DFT results

| compound | symmetry | case | functional | remark | result | experiment |
|---|---|---|---|---|---|---|
| In3PAs2 | Pmm2 | +2% biaxial strain in the (001) plane | GFN1-xTB (tight binding) | without LO-TO splitting | highest zone-center phonon frequency 331 cm⁻¹ | - |
| MoMnN | I-4m2 | - | MACE-MPA-0 (machine-learned potential) | - | volume 11.3 Å³ per atom | - |
| CdCuAl4O8 | F-43m | - | SevenNet-l3i5 (machine-learned potential) | - | volume 10.3 Å³ per atom | - |
| Mg2CdZnO4 | P4/mmm | - | PBEsol | - | formation energy -1.92 eV per atom | - |
| Co4B3 | C2/c | at 5 GPa | PBEsol | doubtful: the average over energy may be far from the value at the Fermi level itself, and can even change the other way | density of states within about 0.4 eV of the Fermi level 0.908 states/eV per atom | - |
| ZrTiO4 | I-4m2 | - | HSEsol | - | computed smallest direct gap 4.038 eV | ZrTiO4 (alloy, Pbcn): band gap 3.65 eV (diffuse reflectance at room temperature) |
| cubic perovskite MgTiO3 | - | - | SevenNet-l3i5+D3(BJ) (machine-learned potential) | - | longitudinal speed of sound in a polycrystal 9.194 km/s; transverse speed of sound in a polycrystal 4.888 km/s; elastic Debye temperature 728.1 K | MgTiO3 (R-3): Debye temperature 687 K (from elastic constants, from the density and sound velocities measured by Liebermann); MgTiO3 (ilmenite structure, R-3): longitudinal speed of sound 8.38 km/s (polycrystal), transverse speed of sound 4.49 km/s (polycrystal) |
| In3Ga2AlAs6 | Cm | - | MACE-MPA-0 (machine-learned potential) | - | bulk modulus 57 GPa | - |
| LuCeSn6 | P4/mmm | - | PBE | doubtful | density of states within about 0.2 eV of the Fermi level 1.074 states/eV per atom; largest spin moment on one atom 0.673 μB | - |
| CuSnO2 | - | sheet | PBE | - | work function 4.94 eV | - |
| ScInN2 | R-3m | at 4 GPa | HSE06 | - | computed smallest direct gap 3.977 eV | - |
| SnSi3 | P-4m2 | -1% equibiaxial strain in (110) | SevenNet-0 (machine-learned potential) | - | volume 23.0 Å³ per atom | - |
| ZrNiSi2 | Pmn2_1 | -1% equibiaxial strain in (001) | PBEsol | - | volume 13.9 Å³ per atom | - |
| Sn3Si4C5Ge2 | Cm | at 3 GPa | r2SCAN | - | lattice constant a 13.12 Å; lattice constant b 3.158 Å; lattice constant c 9.982 Å; density 5.411 g/cm³; mean distance to the nearest neighbour 2.026 Å; shortest distance from Si to its first shell of neighbours 1.816 Å | - |
| lithium niobite (LiNbO2) | - | -1.2% [0001] uniaxial strain | LDA | - | hole mass (harmonic mean over directions) 0.602 m_e | - |
| NaCl-type KH | - | - | r2SCAN | - | computed smallest direct gap 3.885 eV | - |
| TaVSe5 | I4mm | at 2 GPa | PBEsol | - | computed band gap 0.00 eV | - |
| LaYH2O4 | Pm | - | PBEsol | - | formation energy -2.71 eV per atom | - |
| Ga2Al3P3As2 | R3m | - | PBE | - | mean electron effective mass 0.12 electron masses | - |
| Rb2Pd3Se4 | Fddd | -0.5% uniaxial strain along [010] | PET-OMat-S+D3(BJ) (machine-learned potential) | - | volume 26.2 Å³ per atom | - |
| Ga5AlP5As | Cm | (001) plane strained biaxially by +1%, remaining dimensions unchanged | GFN1-xTB (tight binding) | - | energy relative to the unstrained cell 2.087 meV/atom; mean in-plane stress, positive in tension 1.387 GPa | - |
| Hf2SnO6 | P-3m1 | - | r2SCAN | - | volume 10.7 Å³ per atom | - |
| W7Mo | P-4m2 | +2% [110] uniaxial strain | GFN1-xTB (tight binding) | - | volume 17.9 Å³ per atom | - |
| CdIn2SnO6 | P-3m1 | - | HSE06 | - | computed smallest direct gap 0.732 eV | - |